* barium magnesium germanide BaMg4Ge2 (space group P42/mnm): r²SCAN volume 24.2 Å³/atom
* Rb3Ag2MnBr8 (space group P-3m1): r²SCAN+U+rVV10 volume 33.2 Å³/atom
* lithium scandium uranium oxide Li4ScUO6 (space group C2): r²SCAN+U volume 10.7 Å³/atom
* Mg-In-Ga compound Mg2In8Ga (space group P4/mmm): r²SCAN volume 24.6 Å³/atom
* Rb4NaAt5 (space group R-3m): r²SCAN+rVV10 volume 48.5 Å³/atom
* Na4LiNp3N8 (space group R-3m): r²SCAN volume 13.9 Å³/atom
* LaCoB5O10 (space group P21/c): r²SCAN+U volume 9.4 Å³/atom; vs measured: volume 9.59 Å³/atom (diffraction)
* C2H12N2O16S3U2 (space group P1): r²SCAN+rVV10 volume 10.7 Å³/atom